Computed values

Nb2CaSe6 in C2/m, #12 / PBEsol / energy of formation: -0.8 eV per atom
PdNiSrGe in P-6m2, #187, at the lattice parameters of SrNiPdSi / r2SCAN / mean distance to the nearest neighbour: 2.612 Å / mean distance from the Ge site to its 6 nearest neighbours: 2.450 Å
Pt6MnTa in P4/mmm, #123 / rVV10 / net moment: 0.6 μB per atom
Np3Se4 in I-43d, +1.2% uniaxial strain along [001] / PBEsol / volume: 22 Å³ per atom [experiment: unstrained Np3Se4 (I-43d): volume = 24.56 Å³/atom (diffraction)]
RuMnV4 in P4/mmm, #123, +1.5% [100]/[001] shear strain / BLYP / density of states within about 0.2 eV of the Fermi level: 0.673 states/eV per atom
Sn2CoCu4S7 in C2, #5 / HSE06 (remark: not the ground state) / net moment: 0.2 μB per atom
Ag3Rb3As2 in R-3m, #166 / r2SCAN / mean electron mass: 0.34 electron masses
TaCa2O3 in Immm, #71, at a pressure of 4 GPa / PBEsol / density of states within about 0.2 eV of the Fermi level: 0.371 states/eV per atom
WSe2 in P-6m2, #187, at a pressure of 2 GPa / GFN1-xTB (tight binding) / volume: 20 Å³ per atom [experiment: WSe2 (P63/mmc) at ambient pressure: volume = 20.15 Å³/atom (diffraction)]
BiSe2 in C2/m, #12, (001) biaxial strain, ε = -0.75% / r2SCAN+D3(BJ) / lattice constant a: 16.61 Å / lattice constant b: 4.131 Å / lattice constant c: 12.10 Å / density: 7.364 g/cm³ / mean distance to the nearest neighbour: 2.606 Å / shortest distance from Se to its first shell of neighbours: 2.350 Å
Ti5Mo4Ni in P4/mmm / r2SCAN / density of states within about 0.2 eV of the Fermi level: 1.287 states/eV per atom
ZnInGeAs3 in Cm, -1.5% biaxial strain in the (001) plane / r2SCAN / volume: 24 Å³ per atom
MgLa2CrO6 in R-3 / mBEEF / net moment: 0.2 μB per atom
YNbNi2Sn2 in R3m / MACE-MPA-0 (machine-learned potential) / elastic constant C44: 61.57 GPa / Poisson's ratio (Hill average): 0.280 / longitudinal speed of sound in a polycrystal: 5.126 km/s / transverse speed of sound in a polycrystal: 2.835 km/s / elastic Debye temperature: 347.7 K
Ta6CoC3S6 in C2/m / HSE06 / calculated band gap: 0.0 eV
Fe2YLaCGe2 in Cm, #8, under uniaxial strain of +0.5% in the [100] direction / r2SCAN / lattice constant a: 10.95 Å / lattice constant b: 4.026 Å / lattice constant c: 7.021 Å / density: 6.836 g/cm³ / mean distance to the nearest neighbour: 2.192 Å / shortest distance from La to its first shell of neighbours: 2.723 Å